compound; space group; case; theory; result; experimental value
Ba3SrH6N2Se12; P-6; external pressure of 4 GPa; r2SCAN; "a 8.256 Å; c-axis length 8.678 Å; ρ 4.801 g/cm3; mean nearest-neighbor separation 1.882 Å; shortest Ba–neighbor distance in the first coordination shell 3.232 Å; maximum distance from Ba to its first-shell neighbors 3.689 Å"; -
Ca3In; Fm-3m; -; SCAN; "density of states within about 0.2 eV of the Fermi energy 0.685 states/eV per atom; avg. Fermi velocity v_F 4.273 10⁵ m/s"; -
PtO2 (platinum dioxide); -; freestanding sheet, in-plane strain: +1.6%, biaxial; LDA; calculated lowest direct bandgap 2.213 eV; -
BaSr4; R-3m; -; r2SCAN; volume per atom 58.4 Å3/atom; -
zinc-blende gallium nitride; -; -; PET-OMAD-S (machine-learned potential); volume per atom 11.4 Å3/atom; GaN (P63mc): volume = 11.52 Å³/atom (diffraction)
Ru6MoSi6; P6/mmm; -; r2SCAN; volume per atom 14.0 Å3/atom; -
MoSSe; -; freestanding sheet, in-plane strain: -1%, biaxial; PBEsol; "elastic strain energy 3.301 meV atom⁻¹; mean normal membrane stress (tension positive) -1.646 N/m"; -
WTaS4; P2/m; -; PBEsol; density of states within about 0.4 eV of the Fermi energy 0.434 states/eV per atom; -